DFT results

With PBEsol, we obtain for Cd1 In4 O8 Zn1 [F-43m] (uniaxial strain ε = -0.75% along [001]) an electron effective mass m* of 0.15 m0.
Calculations on layered LiNbO2 with AM05 (remark: doubtful) yield an electron effective mass m* of 1.68 m0.
Calculations on Cr2 Fe1 S4 [Fd-3m] (uniaxial strain ε = -1.2% along [110]) with HSE06 yield a highest spin magnetic moment among all atomic sites of 3.224 μB. As measured, unstrained Cr2 Fe1 S4 (Fd-3m) has an ordered moment of 4.2 μB (powder, for Fe, neutron diffraction).
With WC, we obtain for Cd3 Mg1 S2 Se2 [Cm] a calculated energy band gap of 1.0 eV.
With r²SCAN, we obtain for hcp Al [P63/mmc] (at 4.5 GPa) a mean atomic volume of 15 Å³ per atom. Experiment gives Al (Fm-3m) at ambient pressure a volume of 16.41 Å³/atom (diffraction).
Calculations on O8 Ti1 V3 [P2/m] with SCAN yield a density of states N(E) averaged over approximately EF ± 0.4 eV of 0.385 states/eV per atom, a DOS spin polarization near EF of 99.50 % and a highest spin magnetic moment among all atomic sites of 1.261 μB.
With vdW-DF-cx, we obtain for Bi1 I2 [I4/mmm] a density of states N(E) averaged over approximately EF ± 0.2 eV of 0.608 states/eV per atom, an average Fermi velocity of 5.387 10⁵ m/s, an orientationally averaged unscreened plasma frequency of 3.965 eV, a free-carrier plasma energy in the ab plane of 4.370 eV, a Drude plasma energy ħω_p along the c axis of 2.996 eV and a ⟨ρλ⟩ (orientational average) of 18.02 10⁻¹⁶ Ω m².
With PBE, we obtain for Ge3 Pt4 Si1 [Pm] ((001) in-plane biaxial strain of -2.4%) a calculated energy band gap of 0.0 eV.